Calculated properties

With DFT-r2SCAN, we obtain for RuGe2 (space group C2/m, monoclinic) ([100] axis strained uniaxially by +0.5%) a lowest optical phonon at the zone centre (negative if imaginary) of 123.1 cm⁻¹. Calculations on LaHI2 (space group R3m, rhombohedral) with PBEsol+D3 yield a lowest optical phonon at the zone centre (negative if imaginary) of 76.57 cm⁻¹. With DFT-PBEsol, we obtain for half-Heusler HfPtPb a lowest optical phonon at the zone centre (negative if imaginary) of 131.1 cm⁻¹ and a birefringence (extraordinary less ordinary index) of 0.000. With DFT-r2SCAN, we obtain for V2MoMn (space group F-43m, cubic) a lowest optical phonon at the zone centre (negative if imaginary) of 252.7 cm⁻¹. With DFT-PBEsol, we obtain for ordered Hg0.2Zn0.8Se0.6Te0.4 (space group R3m, rhombohedral) a lowest optical phonon at the zone centre (negative if imaginary) of 18.77 cm⁻¹. Calculations on TaPd2 (space group I4/mmm) with WC yield a lowest optical phonon at the zone centre (negative if imaginary) of 130.7 cm⁻¹. With DFT-r2SCAN, we obtain for RbK2AgO2 (space group I4/mmm, tetragonal) a lowest optical phonon at the zone centre (negative if imaginary) of 58.77 cm⁻¹, a mean lattice thermal conductivity at 300 K of 1.461 W/(m K), a lattice thermal conductivity across the c axis at 300 K of 1.304 W/(m K), a lattice thermal conductivity along the c axis at 300 K of 1.775 W/(m K) and a mean lattice thermal conductivity at 300 K with a single isotope of each element of 1.466 W/(m K). Calculations on LiInGe2O6 (space group R3, rhombohedral) with SevenNet-0 (machine-learned potential) yield a lowest optical phonon at the zone centre (negative if imaginary) of 152.2 cm⁻¹. Calculations on MgCuAl (space group I4mm, tetragonal) with DFT-PBEsol yield a lowest optical phonon at the zone centre (negative if imaginary) of 183.2 cm⁻¹. With DFT-r2SCAN, we obtain for InHfF5 (space group Imm2, orthorhombic) a lowest optical phonon at the zone centre (negative if imaginary) of 10.59 cm⁻¹, a mean electronic relative permittivity of 2.410 and a long-wavelength refractive index (mean over directions) of 1.552. With MACE-MPA-0 (machine-learned potential), we obtain for Ti3Cu (space group Pm-3n) a lowest optical phonon at the zone centre (negative if imaginary) of 142.3 cm⁻¹. Calculations on ordered Cs1.5Rb0.5S (space group P-4m2, tetragonal) (at a pressure of 0.5 GPa) with DFT-r2SCAN yield a lowest optical phonon at the zone centre (negative if imaginary) of 41.29 cm⁻¹. Calculations on Pd2Cu (space group I4/mmm) with MACE-MPA-0 (machine-learned potential) yield a lowest optical phonon at the zone centre (negative if imaginary) of 116.4 cm⁻¹. With PET-OMAD-S (machine-learned potential), we obtain for CuAlSnSe4 (space group I-4, tetragonal) a lowest optical phonon at the zone centre (negative if imaginary) of 63.65 cm⁻¹. Calculations on AuSO4 (space group I-4) with DFT-HSE06 yield a lowest optical phonon at the zone centre (negative if imaginary) of -71.24 cm⁻¹. With DFT-PBEsol, we obtain for rutile SnO2 (+1.5% biaxial strain parallel to (100)) a lowest optical phonon at the zone centre (negative if imaginary) of 110.1 cm⁻¹, a mean lattice thermal conductivity at 300 K of 34.75 W/(m K), a lattice thermal conductivity across the c axis at 300 K of 30.12 W/(m K), a lattice thermal conductivity along the c axis at 300 K of 43.99 W/(m K) and a mean lattice thermal conductivity at 300 K with a single isotope of each element of 36.39 W/(m K). In experiments on unstrained SnO2 (P42/mnm), the thermal conductivity is 30.3 W/(m K) (ceramic, 311 K, 98% SnO2, bulk density 6.62 g/cm3) and the thermal conductivity is 98 W/(m K) (along c, 300 K). In experiments on unstrained SnO2 (rutile, P42/mnm), the thermal conductivity is 55 W/(m K) (in the basal plane). With DFT-HSE06, we obtain for CaPdGa2Sn (space group I4mm) a lowest optical phonon at the zone centre (negative if imaginary) of 81.07 cm⁻¹. With DFT-PBEsol, we obtain for K2LiGaF6 (space group Fm-3m) a lowest optical phonon at the zone centre (negative if imaginary) of 87.03 cm⁻¹, a mean electronic relative permittivity of 2.206, a long-wavelength refractive index (mean over directions) of 1.485 and a birefringence (extraordinary less ordinary index) of 0.000. With PET-OMAD-S (machine-learned potential), we obtain for Ga2Se2Te (space group Immm, orthorhombic) a lowest optical phonon at the zone centre (negative if imaginary) of -104.2 cm⁻¹. Calculations on AsSO3F (space group P21/m, monoclinic) with DFT-PBEsol yield a lowest optical phonon at the zone centre (negative if imaginary) of -101.2 cm⁻¹, a mean electronic relative permittivity of 3.144 and a long-wavelength refractive index (mean over directions) of 1.773. Calculations on ordered AlP0.5Sb0.5 (space group Pmc21, orthorhombic) ([001] axis strained uniaxially by +2.4%) with r2SCAN+D3(BJ)-ATM yield a lowest optical phonon at the zone centre (negative if imaginary) of 59.41 cm⁻¹. Calculations on SrCu2Se2 (space group I4/mmm, tetragonal) with optPBE-vdW yield a lowest optical phonon at the zone centre (negative if imaginary) of 64.81 cm⁻¹. Calculations on ordered Mg0.75Cd0.125Zn0.125Se (space group P4/mmm, tetragonal) with MACE-MPA-0 (machine-learned potential) yield a lowest optical phonon at the zone centre (negative if imaginary) of -43.02 cm⁻¹. With PET-MAD-S 1.6 (machine-learned potential), we obtain for Ti3Ru (space group Cmcm) a lowest optical phonon at the zone centre (negative if imaginary) of 161.3 cm⁻¹. Calculations on KSc2NbO6 (space group C2/m, monoclinic) (at the lattice parameters of KY2NbO6) with DFT-PBEsol yield a lowest optical phonon at the zone centre (negative if imaginary) of -108.9 cm⁻¹, a mean electronic relative permittivity of 4.478 and a long-wavelength refractive index (mean over directions) of 2.116. Calculations on ordered In0.75Al0.25P0.5As0.5 (space group P3m1, trigonal) ([1-100] axis strained uniaxially by -1.5%) with CHGNet 0.3.0 (machine-learned potential) yield a lowest optical phonon at the zone centre (negative if imaginary) of 14.08 cm⁻¹. With DFT-r2SCAN, we obtain for CoNiZn2 (space group P4/mmm, tetragonal) a lowest optical phonon at the zone centre (negative if imaginary) of 155.3 cm⁻¹. With r2SCAN+D4, we obtain for Rh2O3(II)-type In2O3 ([010] axis strained uniaxially by +0.75%) a lowest optical phonon at the zone centre (negative if imaginary) of 96.55 cm⁻¹, a mean electronic relative permittivity of 4.663 and a long-wavelength refractive index (mean over directions) of 2.159. In the lab, unstrained In2O3 (Ia-3) shows an electronic permittivity of 3.95 and a refractive index of 1.95 (at 1250 nm). Calculations on V3Pd2 (space group I4/mmm, tetragonal) (at the lattice parameters of V3Au2) with PET-OMat-S (machine-learned potential) yield a lowest optical phonon at the zone centre (negative if imaginary) of 79.99 cm⁻¹. Calculations on TaZnGa2 (space group P4/mmm, tetragonal) with DFT-PBEsol yield a lowest optical phonon at the zone centre (negative if imaginary) of 120.9 cm⁻¹, a resistivity from phonons at 300 K (in the basal plane) of 21.34 μΩ cm, a resistivity from phonons at 300 K (along c) of 19.31 μΩ cm, an electron-phonon coupling constant λ of 0.844 and an electrons' mean free path at 300 K of 4.755 nm. Calculations on RbMgZnBO3Br2 (space group R3, rhombohedral) with DFT-PBEsol yield a lowest optical phonon at the zone centre (negative if imaginary) of 33.25 cm⁻¹, a mean electronic relative permittivity of 2.557, a long-wavelength refractive index (mean over directions) of 1.599 and a birefringence (extraordinary less ordinary index) of 0.016. With r2SCAN+D3(BJ), we obtain for ordered SbSeBr0.75Cl0.25 (space group Cm, monoclinic) a lowest optical phonon at the zone centre (negative if imaginary) of 20.66 cm⁻¹.